DFT results

1. face-centered cubic Rh: DFT (PBEsol) highest Gamma-point phonon wavenumber of the calculated cell 237.9 cm^-1, VRH Poisson's ratio 0.255, v_L (polycrystal) 6.478 km/s, polycrystalline shear wave velocity 3.717 km/s, Θ_D (elastic) 515.8 K; vs observed: Poisson's ratio 0.26 (fcc, 293 K), longitudinal speed of sound 6.194 km/s (298 K), transverse speed of sound 3.64 km/s (polycrystal), Debye temperature 480 K (0 K)
2. Mg2PbS2Se (C2/m): HSE06 hybrid DFT highest Gamma-point phonon wavenumber of the calculated cell 332.3 cm^-1, alloy formation enthalpy from the P-3m1 parent compounds Mg2PbS3 and Mg2PbSe3 6.065 meV atom⁻¹
3. AlGaMgO4 (Imma): r2SCAN meta-GGA highest Gamma-point phonon wavenumber of the calculated cell 733.4 cm^-1, alloy formation enthalpy from the Fd-3m parent compounds MgAl2O4 and MgGa2O4 7.347 meV atom⁻¹
4. O4Pb3Sr (Cmmm): HSE06 hybrid DFT highest Gamma-point phonon wavenumber of the calculated cell 408.0 cm^-1
5. Au2CdGeS3Te (Cm): r2SCAN meta-GGA highest Gamma-point phonon wavenumber of the calculated cell 366.7 cm^-1
6. SrCaAs2 (P-6m2): DFT-LDA highest Gamma-point phonon wavenumber of the calculated cell 232.7 cm^-1
7. F6FeIn (P-1), under uniaxial strain of -1% in the [11-20] direction: SevenNet-l3i5 (machine-learned potential) highest Gamma-point phonon wavenumber of the calculated cell 608.3 cm^-1, total energy per atom referenced to zero strain 0.126 meV atom⁻¹, uniaxial stress (tension positive) -0.265 GPa
8. MoO3 (Pbcm): HISS highest Gamma-point phonon wavenumber of the calculated cell 1095 cm^-1
9. CdMg5Se6 (Cm): HSE06 hybrid DFT highest Gamma-point phonon wavenumber of the calculated cell 300.7 cm^-1, alloy formation enthalpy from the F-43m parent compounds CdSe and MgSe 0.563 meV atom⁻¹
10. AsGa3InSb3 (Pmm2): SevenNet-0 (machine-learned potential) highest Gamma-point phonon wavenumber of the calculated cell 190.8 cm^-1, alloy formation enthalpy from the Pmm2 parent compounds InGa3As4 and InGa3Sb4 11.95 meV atom⁻¹
11. Ga4SSe5 (Cm): HSE06+D3(BJ) highest Gamma-point phonon wavenumber of the calculated cell 366.2 cm^-1, alloy formation enthalpy from the Cmc21 parent compounds Ga2S3 and Ga2Se3 6.433 meV atom⁻¹
12. KCdCl2Br (P4/mmm): r2SCAN meta-GGA highest Gamma-point phonon wavenumber of the calculated cell 280.4 cm^-1
13. AuPd (Cm): EAM (force field) highest Gamma-point phonon wavenumber of the calculated cell 169.5 cm^-1, mixing energy relative to Pd and Au in the P63/mmc structure -36.10 meV atom⁻¹
14. HgBe3STe3 (Amm2): MACE-MPA-0 (machine-learned potential) highest Gamma-point phonon wavenumber of the calculated cell 509.4 cm^-1
15. YZrP2 (C2/m): PET-MAD-S 1.6 (machine-learned potential) highest Gamma-point phonon wavenumber of the calculated cell 314.2 cm^-1
16. cubic CsO3Ta: DFT (PBEsol) highest Gamma-point phonon wavenumber of the calculated cell 784.2 cm^-1
17. Ga4Se5Te (P1): HSE06 hybrid DFT highest Gamma-point phonon wavenumber of the calculated cell 278.0 cm^-1, alloy formation enthalpy from the Cc parent compounds Ga2Se3 and Ga2Te3 13.90 meV atom⁻¹
18. Cs3Nb2O8Y (P-3m1): SevenNet-l3i5 (machine-learned potential) highest Gamma-point phonon wavenumber of the calculated cell 860.1 cm^-1
19. F6MnPb (P-1), in the MnSnF6 lattice: DFT (PBEsol) highest Gamma-point phonon wavenumber of the calculated cell 590.2 cm^-1, maximum site-projected spin moment 2.487 μB
20. Ba2O3Sr2 (Cmm2): HSE06 hybrid DFT highest Gamma-point phonon wavenumber of the calculated cell 342.9 cm^-1, alloy formation enthalpy from the P-43m parent compounds Ba4O3 and Sr4O3 10.06 meV atom⁻¹
21. MoS2Se2W (Cm): GFN1-xTB (tight binding) (remark: doubtful: it relaxed to a cell whose proportions differ from the given one's by over 8%) highest Gamma-point phonon wavenumber of the calculated cell 404.2 cm^-1, alloy formation enthalpy from the Cm parent compounds MoSSe and WSSe -21.06 meV atom⁻¹
22. S7Sb8Te5 (Pm): PET-OMat-S+D3(BJ) (machine-learned potential) highest Gamma-point phonon wavenumber of the calculated cell 297.7 cm^-1, alloy formation enthalpy from the Pnma parent compounds Sb2S3 and Sb2Te3 42.45 meV atom⁻¹
23. BrGa (Cmcm): DFT-LDA highest Gamma-point phonon wavenumber of the calculated cell 322.1 cm^-1
24. CoLa2NiO6 (R-3): HSE06 hybrid DFT highest Gamma-point phonon wavenumber of the calculated cell 629.0 cm^-1, maximum site-projected spin moment 1.653 μB, alloy formation enthalpy from the R-3c parent compounds LaNiO3 and LaCoO3 -25.36 meV atom⁻¹
25. H2InI2Br3 (P1): r2SCAN+D3(BJ) highest Gamma-point phonon wavenumber of the calculated cell 2133 cm^-1, alloy formation enthalpy from the P1 parent compounds H2InI5 and H2InBr5 11.14 meV atom⁻¹
26. InGaSTe (P3m1): r2SCAN+D3(BJ) highest Gamma-point phonon wavenumber of the calculated cell 271.9 cm^-1
27. B6MoW2 (R-3m): r2SCAN meta-GGA (remark: doubtful: the cells may differ in a second way, such as a distortion that only some of them made, so their differences needn't come from the stated change) highest Gamma-point phonon wavenumber of the calculated cell 887.6 cm^-1
28. I5STaTl2 (I4mm): DFT (PBEsol) highest Gamma-point phonon wavenumber of the calculated cell 471.1 cm^-1
29. Ge7Si4Sn (P1): DFT (PBEsol) (remark: doubtful: it relaxed to a cell whose proportions differ from the given one's by over 8%) highest Gamma-point phonon wavenumber of the calculated cell 459.3 cm^-1, alloy formation enthalpy from the Imma parent compounds Ge2Si and Sn2Si 10.68 meV atom⁻¹
30. Cs2NbRbSe3Te (Cm): r2SCAN meta-GGA highest Gamma-point phonon wavenumber of the calculated cell 317.9 cm^-1, alloy formation enthalpy from the R3m parent compounds Rb3NbSe3Te and Cs3NbSe3Te 1.155 meV atom⁻¹
31. Pb2SSeSn2Te2 (Pm): PBE0-1/3+SOC (remark: doubtful: the cells may differ in a second way, such as a distortion that only some of them made, so their differences needn't come from the stated change) highest Gamma-point phonon wavenumber of the calculated cell 200.4 cm^-1
32. half-Heusler AsHfRh (F-43m): r2SCAN meta-GGA highest Gamma-point phonon wavenumber of the calculated cell 214.3 cm^-1